Measurements on SnTe (Fm-3m) find a volume of 31.45 Å³/atom (diffraction). At the GGA-PBEsol level, SnTe in P63/mmc shows an atomic volume of 32 Å3/atom.

Experiment gives unstrained ZnSe (P63mc) a volume of 22.39 Å³/atom (diffraction). According to Stillinger-Weber (force field), 2H-ZnSe (+3% uniaxial strain along [11-20]) has an atomic volume of 23 Å3/atom.

According to MACE-MPA-0 (machine-learned potential), TiTaCr in Imma has an atomic volume of 15 Å3/atom.

According to PET-MAD-S 1.6 (machine-learned potential), SrCaZnS3 in Cmcm has an atomic volume of 23 Å3/atom.

At the rVV10 level, SiS in No. 36 (+0.75% uniaxial strain along [100]) shows an atomic volume of 22 Å3/atom.

According to PET-OMat-S (machine-learned potential), Hf3Co3GeSi2 in P-6 has an atomic volume of 15 Å3/atom.

At the r²SCAN level, Sr₂Bi₂O₇ in No. 12 shows an atomic volume of 20 Å3/atom.

According to r²SCAN, Ti₂RuNiBi₂ in No. 122 has an atomic volume of 19 Å3/atom.

At the r²SCAN+rVV10 level, Hf₄MoS₈Te₂ in No. 156 shows an atomic volume of 23 Å3/atom.

At the GGA-PBEsol level, Pb2Hg3SeTe4 in I4mm shows an atomic volume of 29 Å3/atom.

According to r²SCAN+rVV10, Co₂AgCu₃ in No. 123 has an atomic volume of 12 Å3/atom.

In experiments on SiO2 (P42/mnm), the volume is 7.75 Å³/atom (diffraction). According to PET-MAD-S 1.6 (machine-learned potential), stishovite (SiO₂) in No. 136 has an atomic volume of 8 Å3/atom.